Simulation summary

compound; space group; case; expt.; theory; remark; calculated bandgap [eV]
α-tungsten diphosphide; -; -; WP2 (Cmc21): band gap 0 eV (a metal, no gap); optB88-vdW; -; 0.0
silver nickelate; -; (001) slab, thickness t ≈ 7 Å (ordered-cell indices), Na substitution at the outermost Ag sites; -; DFT (r2SCAN); doubtful: so small a gap may close between the k-points; 0.1
CaMgGe; No. 62; (001) surface plane, film thickness 8.3 Å; -; hybrid DFT (HSE06); -; 0.3
RhAsP; No. 14; (100) surface plane, film thickness 10.9 Å; -; hybrid DFT (HSE06); -; 0.3
ScSCl; Pmmn; sheet, 1 layer; -; r²SCAN+D3(BJ); -; 2.5
NiAu2; No. 12; -; -; DFT (LDA); -; 0.0
In2GaAs3; C2221; -; -; HSEsol; -; 0.5
Co8Ga; I4/mmm; (001) surface, 3.5 Å film; -; hybrid DFT (HSE06); -; 0.0
AuCu2Sn4; No. 166; -; -; HSEsol; -; 0.0
LaCO; No. 12; (010) surface plane, film thickness 4.0 Å; -; HSE06+D3(BJ); -; 4.7
ZrPdSb; No. 62; (001) surface plane, film thickness 4.0 Å; -; PBEsol+DMFT; -; 0.0
La2NSeF; C2/m; (110) surface, 11.4 Å film; -; DFT-PBEsol; -; 1.9